1. SiTe₄Zn₂ (space group I-4): r2SCAN+rVV10 enthalpy of formation -0.33 eV atom⁻¹
2. double perovskite Ca₂O₆WZn: r²SCAN enthalpy of formation -2.71 eV atom⁻¹
3. HfSi₇Zr₁₆ (space group I422): r²SCAN enthalpy of formation -0.67 eV atom⁻¹
4. NiSb₂U (space group P4/nmm): r2SCAN+rVV10 enthalpy of formation -0.52 eV atom⁻¹
5. N₅Ti₄ (space group I4/m): r²SCAN enthalpy of formation -1.73 eV atom⁻¹
6. Cu₂S₂Se₂SiZn (space group C2): r2SCAN+rVV10 enthalpy of formation -0.57 eV atom⁻¹
7. FeIrMn₂ (space group F-43m): r²SCAN enthalpy of formation -0.21 eV atom⁻¹
8. Li2PdO2 (space group Immm): r²SCAN enthalpy of formation -1.50 eV atom⁻¹
9. calcium tantalum oxynitride (CaTaO₂N) (space group Pna2₁): r²SCAN enthalpy of formation -2.63 eV atom⁻¹
10. Cu₂Ga₂S₃Se (space group C2): r²SCAN enthalpy of formation -0.67 eV atom⁻¹
11. BeGa₂La₂O₇ (space group P-42₁m): HSE enthalpy of formation -2.79 eV atom⁻¹
12. Cs₂Se₄ZnZr (space group Fddd): r²SCAN enthalpy of formation -1.42 eV atom⁻¹
13. AsGaSZn (space group R3m): HSE enthalpy of formation -0.67 eV atom⁻¹
14. Mn₂Ni₆O₁₈PbTe₃ (space group P6₃/m): r2SCAN+U enthalpy of formation -1.42 eV atom⁻¹
15. Ge₂Rh₃Zr (space group P6₃/mmc): r²SCAN enthalpy of formation -0.81 eV atom⁻¹
16. LiCa3OsO6 (space group R-3c): r²SCAN enthalpy of formation -2.52 eV atom⁻¹
17. ZnGeAsP (space group Cc): r²SCAN enthalpy of formation -0.26 eV atom⁻¹
18. Ge₆O₈Si (space group F-43m): r²SCAN enthalpy of formation -1.53 eV atom⁻¹
19. zinc-blende CdS (space group F-43m): r2SCAN+rVV10 enthalpy of formation -0.79 eV atom⁻¹ [measured: formation enthalpy -148 kJ/mol (give or take 0.022, at 298 K, by oxide melt solution calorimetry)]
20. EuAu2Hg (space group Cmcm): r²SCAN enthalpy of formation -0.60 eV atom⁻¹
21. Nb5Te8 (space group C2/m): r2SCAN+rVV10 enthalpy of formation -0.52 eV atom⁻¹
22. TiNi3Al2 (space group P-3m1): GGA-PBEsol enthalpy of formation -0.64 eV atom⁻¹
23. Ga₁₅N₁₆P (space group Im-3m): r2SCANh enthalpy of formation -0.09 eV atom⁻¹
24. Sr3WN4 (space group Pmn21): r²SCAN enthalpy of formation -1.14 eV atom⁻¹